Simulation summary

formula; space group; functional; maximum local magnetic moment [μB]; magnetic polarization J [T]; E(lowest non-FM order) − E(FM) [meV per magnetic atom]; observed
SrMnO3; C2221; HSE; 2.53; 0.00; -67; ordered moment = 2.27 μB (for Mn, at a low temperature, by neutron diffraction, on a powder)